Simulation summary

Rh5Al3 in Cmmm, +1% biaxial strain in the (001) plane by r2SCAN -> lattice constant a 6.444 Å, cell length b 8.374 Å, unit cell dimension c 4.056 Å, ρ 9.036 g/cm^3, mean nearest-neighbour distance 2.562 Å, shortest center-to-vertex distance in the Al coordination polyhedron 2.490 Å
RuNi2Al3 in P-3m1, No. 164, +1.5% biaxial strain parallel to (11-20) by r2SCAN -> lattice constant a 4.141 Å, unit cell dimension c 5.127 Å, ρ 6.619 g/cm^3, mean nearest-neighbour distance 2.494 Å, shortest center-to-vertex distance in the Ni coordination polyhedron 2.479 Å, maximum first-shell bond length around nickel 2.574 Å
MgCdSSe in R3m, -1.5% uniaxial strain along [0001] by HSE06 -> lattice constant a 4.199 Å, unit cell dimension c 40.32 Å, ρ 4.009 g/cm^3, mean nearest-neighbour distance 2.521 Å, shortest center-to-vertex distance in the Mg coordination polyhedron 2.436 Å, maximum first-shell bond length around magnesium 2.561 Å
AgCNSe in Pnnm, No. 58 by r2SCAN -> lattice constant a 7.268 Å, cell length b 11.33 Å, unit cell dimension c 4.335 Å, ρ 3.960 g/cm^3, mean nearest-neighbour distance 1.584 Å, shortest center-to-vertex distance in the N coordination polyhedron 1.169 Å
Co5Pb in Cmmm, No. 65, non-spin-polarized by PBEsol -> lattice constant a 3.619 Å, cell length b 10.90 Å, unit cell dimension c 3.603 Å, ρ 11.73 g/cm^3, mean nearest-neighbour distance 2.420 Å
YSc4GaN6 in P2/m, No. 10, +1.5% uniaxial strain parallel to [100] by r2SCAN -> lattice constant a 5.646 Å, cell length b 3.197 Å, unit cell dimension c 7.877 Å, ρ 4.935 g/cm^3, mean nearest-neighbour distance 2.232 Å, shortest center-to-vertex distance in the N coordination polyhedron 2.202 Å
Sr2AuAsO6 in C2/m, No. 12 by HSE06 -> lattice constant a 10.65 Å, cell length b 5.272 Å, unit cell dimension c 5.052 Å, ρ 6.850 g/cm^3, mean nearest-neighbour distance 1.982 Å, β (conventional cell) 111.8 degrees
C13H11Br2N2Sb in Cm, No. 8, at a pressure of 8 GPa by r2SCAN -> lattice constant a 6.913 Å, cell length b 16.05 Å, unit cell dimension c 4.932 Å, ρ 2.927 g/cm^3, mean nearest-neighbour distance 1.265 Å, shortest center-to-vertex distance in the N coordination polyhedron 1.328 Å [observed: C13H11Br2N2Sb (Cm): a = 7.781, b = 16.546, c = 5.573 Å (single crystal, 120 K, single-crystal X-ray diffraction, on the paper's own axes)]
TaPd9Ga2 in P4/mmm by r2SCAN -> lattice constant a 3.908 Å, unit cell dimension c 11.68 Å, ρ 11.90 g/cm^3, mean nearest-neighbour distance 2.727 Å
B2 BaS by HSE06 -> lattice constant a 3.820 Å, ρ 5.045 g/cm^3, mean nearest-neighbour distance 3.308 Å, shortest center-to-vertex distance in the S coordination polyhedron 3.308 Å, maximum first-shell bond length around sulfur 3.308 Å [observed: BaS (Fm-3m): density = 4.25 g/cm³ (given as specific gravity)]
ordered In0.2Al0.8P0.8Sb0.2 in R3m, No. 160 by HSE06 -> lattice constant a 4.023 Å, unit cell dimension c 49.36 Å, ρ 3.373 g/cm^3, mean nearest-neighbour distance 2.399 Å, shortest center-to-vertex distance in the Sb coordination polyhedron 2.562 Å, maximum first-shell bond length around antimony 2.796 Å
ordered Mg1.5Zn0.5Au in Cmmm, No. 65 by r2SCAN -> lattice constant a 4.480 Å, cell length b 13.51 Å, unit cell dimension c 3.432 Å, ρ 8.507 g/cm^3, mean nearest-neighbour distance 2.798 Å, shortest center-to-vertex distance in the Au coordination polyhedron 2.773 Å
C5H11NO5 in Cc, No. 9, at a pressure of 2 GPa by HSE06+D3 -> lattice constant a 9.132 Å, cell length b 10.24 Å, unit cell dimension c 7.704 Å, ρ 1.666 g/cm^3, mean nearest-neighbour distance 1.096 Å, shortest center-to-vertex distance in the H coordination polyhedron 0.982 Å
PdTaF6 in Fm-3m by r2SCAN -> lattice constant a 8.582 Å, ρ 4.218 g/cm^3, mean nearest-neighbour distance 1.967 Å
PbSn2Se3 in P2_1/m, No. 11 by PBEsol -> lattice constant a 7.173 Å, cell length b 4.115 Å, unit cell dimension c 11.17 Å, ρ 7.022 g/cm^3, mean nearest-neighbour distance 2.964 Å, β (conventional cell) 102.2 degrees
As2SO5 in Cm, No. 8, at a pressure of 5 GPa by HSE06 -> lattice constant a 6.659 Å, cell length b 5.379 Å, unit cell dimension c 6.152 Å, ρ 4.218 g/cm^3, mean nearest-neighbour distance 1.638 Å, mean distance between the As site and its first-shell neighbors 2.240 Å